crystal; space group; case; theory; remark; result; measured
(100) Co2Cr surface; I4/mmm; 9.8 Å film; PET-OMat-S (machine-learned potential); -; E_surf 2.8 J/m2; -
Hf2CO; R-3m; -; DFT-PBE; -; "DOS within ~0.2 eV of E_F 0.257 states/eV per atom; average Fermi velocity 7.388 10⁵ m/s"; -
LiH; R-3m; neutral H vacancy, under -2.4% of biaxial strain in the (111) plane, 54-atom cell, H-rich; PBE+D3(BJ); doubtful: it includes the strain energy of another functional's geometry; formation enthalpy 1.6 eV; -
ordered In0.75Ga0.25Te0.5Se0.5; P3m1; neutral selenium-on-tellurium antisite (Se_Te) (next to 3 In), 32-atom cell, from the pure elements; SevenNet-l3i5+D3(BJ) (machine-learned potential); -; formation enthalpy -0.5 eV; -
ordered SnS1.25Se0.75; P1; phosphorus on the sulfur site (P_S) (site 5 of 5), 1 in 10; MACE-MPA-0+D3(BJ) (machine-learned potential); -; energy of substitution 1.9 eV; -
(110) zinc-blende AlAs surface; F-43m; 4.1 Å film; RPBE; -; valence band maximum below the vacuum level 5.4 eV; AlAs (F-43m): ionisation energy = 6 eV
ordered Hf0.5Ti0.5S0.5Se1.5; P3m1; neutral sulfur vacancy (V_S), 24-atom cell, from the pure elements; r2SCAN+rVV10; doubtful: it includes the strain energy of another functional's geometry; formation enthalpy 4.4 eV; -
(11-20) ordered Hf0.75Zr0.25N surface; R-3m; 4.8 Å film; DFT-PBEsol; -; work function 3.6 eV; -
NbSSe; Pm; bismuth on the niobium site (Bi_Nb) (next to 2 S and 4 Se), 25% Bi; vdW-DF-cx; -; DOS within ~0.4 eV of E_F 0.492 states/eV per atom; -
Pd2LaSb2; P4/nmm; lead on the antimony site (Pb_Sb) (4-fold site), 12.5% Pb; DFT-r2SCAN; -; "lattice parameter along the a axis 4.653 Å; unit cell dimension c 10.68 Å; avg. dopant–NN distance (4 neighbors) 2.765 Å; per-atom volume change ΔV/V_0 0.584 %"; -
β-brass (ZnCu); Pm-3m; (110)-oriented surface, 12.4 Å film; PET-OMat-S (machine-learned potential); -; E_surf 1.1 J/m2; -
Ga2InScO6; R3; neutral gallium-on-indium antisite (Ga_In), 40-atom cell, from the pure elements; SevenNet-l3i5 (machine-learned potential); -; formation enthalpy -0.4 eV; -
(10-10) Mg6SeTe5 surface; P-3m1; 10.7 Å film; PBE0@PBE; -; electron affinity 4.1 eV; -
TaNbP2; Imm2; (010) surface, 6.7 Å film; PET-OMAD-S (machine-learned potential); -; E_surf 2.9 J/m2; -
Ti3CN2; C2/m; neutral titanium vacancy (V_Ti) (site 1 of 2), 30-atom cell; DFT-PBE; -; DOS within ~0.4 eV of E_F 0.271 states/eV per atom; -
Ta4BC; I422; -; MACE-MPA-0 (machine-learned potential); -; mixing energy relative to Ta2B and Ta2C in the I4/mcm structure 49.55 meV/atom; -
ZrMnO3; R-3; neutral native manganese interstitial (Mn_i), 40-atom cell; optB86b-vdW; -; "total magnetic moment per cell 3 μ_B; maximum site-projected spin moment 4.350 μ_B"; -
ordered AlSb0.8As0.2; I-4; -; DFT-PBE; -; calculated band-gap energy 1.3 eV; -
In2Ga4PSb5; Pm; Te substituting for Sb (site 2 of 5), 1 in 10; r2SCAN+SOC; doubtful: it includes the strain energy of another functional's geometry; energy of substitution 0.2 eV; -
SbVSe4; P2/m; sheet, 2 layers; DFT (LDA); doubtful: the cells may differ in a second way, such as a distortion that only some of them made, so their differences needn't come from the stated change; "DOS within ~0.2 eV of E_F 0.388 states/eV per atom; maximum site-projected spin moment 0.000 μ_B"; -
(110) chalcopyrite SnZnSb2 surface; -; 8.8 Å film; DFT (LDA); doubtful: the gap is so narrow that the bands may be crossed or inverted; calculated lowest direct band-gap energy E_dir 0.574 eV; bulk SnZnSb2 (I-42d): band gap = 0.4 eV
InAlN2; P3m1; Pb substituting for In (site 3 of 3), 1 in 9; r2SCAN+rVV10; -; "total magnetic moment per cell 0.960 μ_B; maximum site-projected spin moment 0.253 μ_B"; -
InZr2C MAX phase; -; nitrogen on the carbon site (N_C), 1 in 8; DFT-PBEsol; -; "lattice parameter along the a axis 3.327 Å; unit cell dimension c 14.87 Å; avg. dopant–NN distance (6 neighbors) 2.267 Å; per-atom volume change ΔV/V_0 -0.639 %"; -
(100) TiSiO4 surface; Cmmm; 15.6 Å film; DFT-PBE; -; calculated lowest direct band-gap energy E_dir 0.952 eV; -
TaZrN2; P-6m2; -; DFT-PBE; -; average volume per atom 11 A^3/atom; -
(110) ordered Ge0.25Si0.75 surface; Pmma; 6.9 Å film, hydrogen-capped; DFT-r2SCAN; -; electron affinity 3.5 eV; -
Bi2MnTe4; R-3m; copper on the manganese site (Cu_Mn), 1 in 4; PBE+D3(BJ); doubtful: the moment doesn't fit the electron count, so bands are partly filled on this k-mesh; "total magnetic moment per cell 14.13 μ_B; maximum site-projected spin moment 4.066 μ_B"; -
Cs2PtCl3Br3; R3m; -; DFT-PBE; -; direction-averaged optical dielectric constant 3.184; -
ScGaAlN3; P3m1; neutral Al vacancy (site 2 of 2), 36-atom cell; PW91; doubtful: the moment doesn't fit the electron count, so bands are partly filled on this k-mesh; "total magnetic moment per cell 2.75 μ_B; maximum site-projected spin moment 0.495 μ_B"; -
PdFeZrSi2; I-4m2; -; DFT-PBE; -; K_0 174 GPa; -
BiI3; -; free-standing 2D crystal; DFT-PBE; -; valence band maximum below the vacuum level 6.6 eV; -
ordered Mg0.5Zn0.5I2; P2/m; -; PET-OMAD-S+D3(BJ) (machine-learned potential); -; K_0 27 GPa; -